Measurements on SrO (Fm-3m) find a band gap of 5.9 eV (rock-salt). We ran G0W0 with spin-orbit coupling on rock-salt SrO and found that its calculated band gap Eg is 5.60 eV.
When CuAlTeSe [Cc] is calculated with HSE06, the calculated band gap Eg is 2.22 eV.
We ran r2SCAN on LiAlS2 [I-42d] and found that its calculated band gap Eg is 4.03 eV.
Experiment gives Ba5In4Te4S7 (Imm2) a band gap of 2.13 eV (optical absorption edge). When Ba5In4Te4S7 [Imm2] is calculated with HSE06, the calculated band gap Eg is 2.04 eV.
Experiment gives PbBi2Te4 (R-3m) a band gap of 0.23 eV (an indirect gap, at 17 K, by angle-resolved photoemission, on a single crystal). We ran HSE06 on rucklidgeite (PbBi2Te4) and found that its calculated band gap Eg is 0.94 eV.
When BaAgZn [P-6m2] is calculated with r2SCAN, the calculated band gap Eg is 0.00 eV.
When CaAgAs2 [Pnma] is calculated with r2SCAN, the calculated band gap Eg is 0.00 eV.
We ran HSEsol on Y2ZrO5 [Pnma] and found that its calculated band gap Eg is 4.65 eV.